Simulation summary

r2SCAN+rVV10 gives ordered In₀.₂₅Ga₀.₇₅Se (R3m, #160) a V/N of 25.7 Å^3/atom.

r²SCAN gives TaIr₅PtSn (P4/mmm, #123) a V/N of 15.3 Å^3/atom.

r2SCAN+rVV10 predicts that Hg₄SiS₆ (Cc, #9) has a V/N of 23.2 Å^3/atom. Experimentally, it has a volume of 22.96 Å³/atom (diffraction).

r2SCAN+rVV10 predicts that TiWS₅ (Pmn2₁, #31) has a V/N of 18.9 Å^3/atom.

HSE06 gives Na3LuTiO5 (C2/m) a V/N of 11.9 Å^3/atom.

r2SCAN+rVV10 gives CaSnSe2 (R-3m) a V/N of 26.8 Å^3/atom.

r2SCAN+rVV10 gives Y2RuI2 (P-3m1) a V/N of 30.5 Å^3/atom.

r²SCAN predicts that Ag₆GaO₂ (P3̄m1, #164) (spin-paired calculation) has a V/N of 14.6 Å^3/atom.